Q: What does r²SCAN+rVV10 give for NaO₅V₂ [Pmmn] (remark: in its own antiferromagnetic order)?
A: The magnetic moment per atom is 0.00 μB per atom.

Q: What does r²SCAN give for EuPd₂Si₂ [I4/mmm]?
A: The cell parameter a is 4.227 Å and the cell parameter along the c axis is 9.949 Å.
Experiment gives it a = 4.16 Å (50 K).

Task: estimate the HSE06 with spin-orbit coupling result for Ba₂S₄Zr [I4/mmm] (structure from r2SCAN with the rVV10 vdW correction).
Answer: computed minimum direct band gap 1.47 eV

Q: What does PBEsol give for Al₃CeNi₂ [P6/mmm]?
A: The E_f is -0.58 eV atom⁻¹.

Task: estimate the revPBE result for BBe₄ [P4/nmm].
Answer: single-crystal elastic constant C33 300 GPa, single-crystal elastic constant C44 166 GPa and single-crystal elastic constant C66 106 GPa

Task: estimate the SCAN result for BaV₂O₆·H₂O [P2₁2₁2₁].
Answer: bulk modulus 35 GPa

Q: What does B3LYP give for MgO₅Te₂ [Pbcn] (remark: of the electrons alone, at long wavelengths)?
A: The n is 1.95 and the birefringence magnitude is 0.0961.

Q: What does revPBE give for CuIn₃K₂Se₆ [C2/c]?
A: The E_f is -0.74 eV atom⁻¹.

Q: What does SCAN give for alamosite (O₃PbSi)?
A: The E_f is -2.33 eV atom⁻¹.
As measured, it has a formation enthalpy of -1146 kJ/mol (monoclinic).

Task: estimate the optB86b-vdW result for Heusler Pd2ZrAl [Fm-3m].
Answer: E_f -0.82 eV atom⁻¹

Task: estimate the PBE result for CdCu₂S₄Si [Pmn2₁].
Answer: computed band gap 0.95 eV
In the lab, it shows a band gap of 2.45 eV (orthorhombic).

Task: estimate the G0W0 and the Bethe-Salpeter equation, for the lowest exciton, which may be dark or indirect result for Mo₄O₁₅Y₂ [P2₁/c] (at the r2SCAN geometry).
Answer: computed optical gap 3.94 eV
Experimentally, Mo4O15Y2 (P21/c) has a band gap of 3.5 eV (monoclinic, powder, UV-vis diffuse reflectance).

Task: estimate the rev-vdW-DF2 result for orthorhombic PdS₂.
Answer: V/N 19.2 Å3/atom
When it is measured, the volume is 18.99 Å³/atom (diffraction).

Task: estimate the HSEsol result for chalcopyrite ZnGeP2 [I-42d].
Answer: V/N 19.6 Å3/atom
In experiments on it, the volume is 20.05 Å³/atom (diffraction).

Task: estimate the MACE-MPA-0 (a learned potential that was trained on PBE), at its own relaxed structure and not DFT's result for SmS [Fm-3m].
Answer: V/N 22.8 Å3/atom
Experiment gives it a volume of 23.15 Å³/atom (diffraction).

Q: What does AM05 give for A15 Cr₃Ga [Pm-3n]?
A: The cell parameter a is 4.531 Å.
When it is measured, a = 4.652 Å (diffraction).

Q: What does SCAN give for AsCNb₂ MAX phase?
A: The single-crystal elastic constant C33 is 373 GPa, the single-crystal elastic constant C44 is 172 GPa and the single-crystal elastic constant C66 is 115 GPa.

Task: estimate the PBE result for YMnO3 [P63cm].
Answer: E_f -2.67 eV atom⁻¹

Q: What does vdW-DF3-opt2 give for Al₂Co₃O₁₂Si₃ garnet?
A: The computed minimum direct band gap is 0.93 eV.

Q: What does r²SCAN+D4 give for Ca₃LiO₆Os [R-3c] (remark: in its own antiferromagnetic order)?
A: The magnetic moment per atom is 0.00 μB per atom.

Q: What does vdW-DF2 give for bixbyite In₂O₃?
A: The E_f is -1.72 eV atom⁻¹.
Experimentally, it has a formation enthalpy of -930.9 kJ/mol (298 K).

Q: What does rev-vdW-DF2 give for fcc Ca [Fm-3m]?
A: The magnetic moment per atom is 0.00 μB per atom.

Task: estimate the PBE+D3 result for perovskite BaS₃Zr [Pnma].
Answer: low-frequency dielectric constant 68.1
Experiment gives it a static permittivity of 80 (distorted perovskite (GdFeO3 type), single crystal, impedance spectroscopy).

Q: What does DD-RSH-CAM with spin-orbit coupling give for Ba₂InTe₅Y [Cmc2₁] (structure from r2SCAN with the rVV10 vdW correction)?
A: The computed minimum direct band gap is 1.41 eV.
In experiments on it, the band gap is 1.36 eV (powder, diffuse reflectance).

Task: estimate the QSGW result for zinc-blende InAs [F-43m] (on the r2SCAN+rVV10 structure).
Answer: computed band gap 0.54 eV
Measurements on InAs (F-43m) find a band gap of 0.35 eV (zincblende, 298 K, direct).

Q: What does r²SCAN+D3 give for ErVO4 [I41/amd]?
A: The single-crystal elastic constant C33 is 341 GPa, the single-crystal elastic constant C44 is 51.8 GPa and the single-crystal elastic constant C66 is 20.4 GPa.
Experimentally, ErVO4 (I41/amd) has a C33 of 313 GPa (Brillouin scattering), a C44 of 50.1 GPa (Brillouin scattering) and a C66 of 17.7 GPa (Brillouin scattering).

Task: estimate the r²SCAN+D3 result for DyVO4 [I41/amd].
Answer: bulk modulus 149 GPa
Measurements on it find a bulk modulus of 140 GPa (from the elastic constants).

Q: What does HSEsol give for high-temperature monoclinic Bi₂MoO₆?
A: The cell parameter a is 17.122 Å, the lattice parameter b is 22.329 Å, the cell parameter along the c axis is 5.562 Å and the interaxial angle β is 90.63 °.

Q: What does RPBE give for Ba₂CuO₆Te [C2/m] (remark: it relaxed far from the starting structure)?
A: The V/N is 16.0 Å3/atom.
As measured, Ba2CuO6Te (I4/m) has a volume of 13.50 Å³/atom (diffraction).

Task: estimate the PBE0 result for CeNaP₂Se₆ [P2₁/c].
Answer: local spin moment on Ce 1.00 μ_B

Q: What does AM05 give for NiS₅Ta₂ [Cmcm] (remark: it relaxed far from the starting structure)?
A: The cell parameter a is 3.362 Å, the lattice parameter b is 20.704 Å and the cell parameter along the c axis is 14.979 Å.
Experiment gives NiS5Ta2 (Cmcm) a = 3.415, b = 12.146, c = 15.097 Å (orthorhombic, earlier experimental structure determination, on the paper's own axes).

Task: estimate the r²SCAN+D4 result for β-K2SO4-type O₄SeTl₂.
Answer: cell parameter a 7.917 Å, lattice parameter b 5.959 Å and cell parameter along the c axis 10.936 Å
As measured, it has a = 7.927, b = 6.086, c = 10.934 Å (291 K, diffraction, on the paper's own axes).